DFT results

| Crystal | Symmetry | System | lab value | Functional | Remark | Result |
|---|---|---|---|---|---|---|
| IrNiSi | P4/nmm | neutral antisite Ir on the Ni sublattice, 24-atom simulation cell | - | PBEsol+DMFT | - | largest lasting moment of a d shell in the paramagnet 0.074 μB; largest instantaneous moment of a d shell 0.987 μB |
| MgAl₂O₄ | Cmcm | Zn replacing Mg, 1 out of 6 | - | HSE06 | - | calculated widest gap near the Fermi level 6.700 eV; calculated gap between filled and empty levels 6.700 eV |
| Ta₄NbW | P4/mmm | (110) slab, 6.9 Å thick film | - | r2SCAN | - | calculated band gap 0.00 eV |
| Cu₂CdIn₂Se₅ | Cm | (010) slab, 6.2 Å thick film | - | PBEsol | - | electron affinity 4.59 eV |
| AgCu₉ | C2/m | (010) slab, 7.2 Å thick film | - | optPBE-vdW | doubtful | density of states within about 0.2 eV of the Fermi level 0.310 states/eV per atom |
| PdNb2S6 | C2/m | Ti substituting for Nb, 1 in 6 | - | LDA | doubtful: it includes the strain energy of another functional's geometry | substitution energy -0.13 eV |
| BaZnAl2 | R-3m | (11-20) surface, 8.6 Å film | - | AM05 | - | density of states within about 0.2 eV of the Fermi level 0.622 states/eV per atom |
| ZrTa₂SiC₄ | P3m1 | - | - | PBEsol | - | formation energy 0.00 eV per atom |
| PH₄I | P4/nmm | two-dimensional crystal, 3 ML | - | HSE06+D3 | - | ionization energy 7.30 eV |
| Rb₂CaZn₂S₄ | C2/m | - | - | r2SCAN | - | electron effective mass 0.30 electron masses |
| RuSn₂ | I4/mcm | Au replacing Sn, 1 out of 16 | - | BEEF-vdW | doubtful: it includes the strain energy of another functional's geometry | substitution energy 0.74 eV |
| Mg₂Ni₃In₃ | P6₃/mcm | Cd replacing In, 1 out of 12 | - | HSE06 | doubtful: it includes the strain energy of another functional's geometry | substitution energy 0.54 eV |
| Mg₂ZnCdS₄ | Cm | - | - | r2SCAN | - | electron effective mass 0.23 electron masses |
| Sn₅GeSi₆N₁₆ | P1 | - | - | HSE06 | doubtful | hole mass (harmonic mean over directions) 1.397 m_e |
| V2Mo3Cr4 | P-3m1 | - | - | r2SCAN+rVV10 | - | volume 13.1 Å³ per atom |
| BaTiO3 | C2/m | (001) surface, 12.1 Å film | BaTiO3 (phase not stated): electron affinity = 3.82 eV (conduction band minimum relative to vacuum) | HISS+SOC | - | electron affinity 1.91 eV |
| Zr₃MoC₂N₂ | Cm | (010) slab, 4.8 Å thick film | - | r2SCAN+SOC | - | work function 3.20 eV |
| VP₄ | C2/m | (001) slab, 14.6 Å thick film | - | r2SCAN | - | density of states within about 0.2 eV of the Fermi level 0.308 states/eV per atom |
| Ra2MgF6 | I4/mmm | neutral Ra vacancy, 45-atom cell | - | HSE06 | - | calculated widest gap near the Fermi level 7.649 eV; calculated gap between filled and empty levels 0.000 eV; net spin moment of the cell 2 μB; largest spin moment on one atom 0.364 μB |
| CsSc3Cu2Te6 | C2/m | neutral Te vacancy (next to 4 Sc), 36-atom cell, from the pure elements | - | LDA | doubtful: it includes the strain energy of another functional's geometry | formation energy 3.74 eV |
| scheelite-type YVO₄ | - | - | a = 5.032, c = 11.233 Å (powder, synchrotron X-ray diffraction) | PBEsol | - | lattice constant a 5.005 Å; lattice constant c 11.13 Å |
| Sn3Si5Ge8 | R3m | As substituting for Ge (site 5 of 8), 1 in 24 | - | BEEF-vdW | doubtful: it includes the strain energy of another functional's geometry | substitution energy 0.56 eV |
| BaAgAlH₆ | F4̄3m | - | - | PBEsol | - | lattice constant a 7.666 Å |
| Fe₄ZnGa | C2/m | - | - | PBEsol+SOC | - | density of states within about 0.2 eV of the Fermi level 0.424 states/eV per atom; largest spin moment on one atom 2.278 μB; largest orbital moment on one atom, in size 0.056 μB |
| Mg₂Pd₃Cu₃ | Pmmm | neutral Cu monovacancy (next to 4 Cu, 4 Mg and 4 Pd), pure-element reservoirs, 32-atom supercell | - | r2SCAN+D3(BJ)-ATM | - | formation energy 0.98 eV |
| LaPd₅Al₂ | I4/mmm | (100) slab, 10.4 Å thick film | - | HSE06 | - | calculated band gap 0.00 eV |
| La₂RhAs₂ | P6₃/mmc | (112̄0) slab, 6.4 Å thick film | - | rev-vdW-DF2 | - | work function 3.61 eV |
| TiVO₄ | Pmma | (110) slab, 6.6 Å thick film | - | r2SCAN | - | magnetic moment 0.17 μB per atom |
| vacancy-ordered double perovskite Cs₂TeCl₆ | Fm3̄m | (111) slab, 18.1 Å thick film | - | PBE0@PBE | - | ionization energy 6.91 eV |
| ScVAu₄ | P4/mmm | Ag replacing Au (next to 5 Au, 4 Sc and 1 V), 1 out of 16 | - | HSE06 | doubtful: the cells may be in different spin or electronic states, so their differences needn't come from the stated change | substitution energy 0.79 eV |
| PtIn₆ | P4/mmm | - | - | OFR2 | - | density of states within about 0.4 eV of the Fermi level 0.471 states/eV per atom |
| BeAg₂GeSe₄ | I4̄ | As replacing Se, 1 out of 16 | - | GAM | doubtful: it includes the strain energy of another functional's geometry | substitution energy 1.45 eV |